Simulation summary

Gd₃Ga₅O₁₂ [Ia3̄d, No. 230] by mTASK → maximum local spin moment 6.774 Bohr magnetons
Mg₄Sn₃GeAs₈ [P1, No. 1], +2% [001] uniaxial strain by mBEEF → conduction-band effective mass 0.11 m₀
La₄Os₄AlGa [C2, No. 5] by HSEsol → mean atomic volume 21.9 Å³/atom
cubic SrVO₃, shear strain of +6.75% between the [110] and [001] directions by DFT (PBEsol) (remark: doubtful: the k-mesh, or the interpolation on it, may be too coarse) → near-E_F spin polarization 13.57 %, maximum local spin moment 0.292 Bohr magnetons
Na₂Se₅ [C2/m, No. 12], shear strain of +0.75% between the [001] and [010] directions by HSE03 → calculated band gap 0.94 eV
KInSe₂ [I4̄2d, No. 122] by PET-MAD-S 1.6+D3(BJ) (machine-learned potential) → mean atomic volume 31.6 Å³/atom; vs expt.: KInSe2 (C2/c): volume = 31.17 Å³/atom (diffraction)
ScC₂ [C2/m, No. 12] by HSE06 hybrid DFT → mean atomic volume 11.1 Å³/atom
Mg₂HgCdSe₄ [P31m, No. 157] by PET-OMat-S+D3(BJ) (machine-learned potential) → K_0 49 GPa
Ir4Pt6Ni2CuAu3 [P1] by r2SCAN meta-GGA → unit-cell edge length a 4.734 angstrom, b lattice parameter 5.490 angstrom, cell length c 9.953 angstrom, density ρ 19.19 g/cm3, ⟨d_NN⟩ 2.640 angstrom, minimum first-shell distance around Pt 2.626 angstrom
NbSn₂Se₆ [C2/m, No. 12], at 0.5 gigapascals by LAK → electronic density of states near the Fermi level (within about 0.2 eV) 0.192 states/eV per atom
C₁₈H₄Cl₄As₄S₄ [P1̄, No. 2] by HSE12s+SOC → calculated band gap 1.43 eV
Ir2CoNiAl4 [P4mm] by DFT (PBEsol) → electronic density of states near the Fermi level (within about 0.2 eV) 0.354 states/eV per atom, near-E_F spin polarization 18.57 %, maximum local spin moment 0.473 Bohr magnetons
V₃Fe [Pm3̄n, No. 223] by DFT (PBEsol) → K_0 234 GPa
IrGa₄Al [I4/mcm, No. 140], -3.6% isotropic strain within the (001) plane by N12 → electronic density of states near the Fermi level (within about 0.4 eV) 0.349 states/eV per atom, ΔE vs. the undeformed cell 30.76 meV/atom, mean in-plane stress σ_∥ (positive = tensile) -8.483 GPa
VPd₃ [P6₃/mmc, No. 194] by PET-OMat-S (machine-learned potential) → K_0 167 GPa; vs expt.: VPd3 (I4/mmm): bulk modulus = 180.3 GPa (ultrasonic sound velocities at 10 MHz)
Sc₂Se₂Te [R3m, No. 160] by rVV10 (remark: without LO-TO splitting) → maximum zone-center phonon frequency (no LO-TO splitting) 265 cm^-1
Ru₂As₃N [Pm, No. 6] by r²SCAN+rVV10 → reflectance (589 nm) 47.42 %, n(589 nm) 4.778, optical constant k at λ = 589 nm 1.721, n(193 nm) 1.738, optical constant k at λ = 193 nm 2.731
B₇N₄P₃ [I4̄m2, No. 119] by r2SCAN meta-GGA (remark: doubtful) → conduction-band effective mass 0.77 m₀
ZnNiO₂ [Pmmm, No. 47] by CAM-B3LYP → maximum local spin moment 1.669 Bohr magnetons
inverse Heusler Mn2CoAl [F-43m], +1.8% shear strain between [110] and [001] by PBEsol+SOC (remark: doubtful) → maximum local spin moment 2.421 Bohr magnetons, largest absolute orbital contribution to an atom's magnetic moment 0.035 Bohr magnetons
Ru₂Co₄PtGeSi₄ [I4mm, No. 107] by r2SCAN meta-GGA (remark: doubtful: it includes the strain energy of another functional's geometry) → formation energy per atom -0.32 eV/atom
LaY₅Bi₆ [C2/m, No. 12] by PET-MAD-S 1.6 (machine-learned potential) → formation energy per atom -1.17 eV/atom
Ta3Mn2Ag [P4/mmm] by PET-OMat-S (machine-learned potential) → mean atomic volume 15.6 Å³/atom
La₂NP [P4/nmm, No. 129], at 2 gigapascals by PET-MAD-S 1.6 (machine-learned potential) → mean atomic volume 23.4 Å³/atom
Ti₂Al₃Pt₃ [R3̄m, No. 166] by r2SCAN meta-GGA → c44 62.54 GPa, Poisson's ratio (Hill) 0.292, longitudinal sound speed in the polycrystalline material 5.141 km/s, v_t (polycrystal) 2.786 km/s, θ_D^el 373.3 K
KHCl₂ [R3̄m, No. 166] by r2SCAN meta-GGA → c33 25.90 GPa, c44 0.77 GPa, Poisson's ratio (Hill) 0.438, longitudinal sound speed in the polycrystalline material 3.142 km/s, v_t (polycrystal) 1.046 km/s, θ_D^el 113.2 K
NbSn₂ [I4/mcm, No. 140] by PET-MAD-S 1.6 (machine-learned potential) → formation energy per atom -0.06 eV/atom
HfVS₃Te [P3m1, No. 156] by r²SCAN+rVV10 → formation energy per atom -1.33 eV/atom
Pb₂ScBiO₆ [R3̄, No. 148] by optPBE-vdW → calculated min. direct gap 1.671 eV
Ag4SiGeS6 [Cm], at 4 GPa by DFT (PBEsol) → calculated min. direct gap 1.086 eV
SnP₂O₆F₂ [P3̄, No. 147] by DD-r²SCANH → calculated band gap 9.37 eV
InGaAsSb [P3m1, No. 156] by r²SCAN+SOC → electronic density of states near the Fermi level (within about 0.2 eV) 0.070 states/eV per atom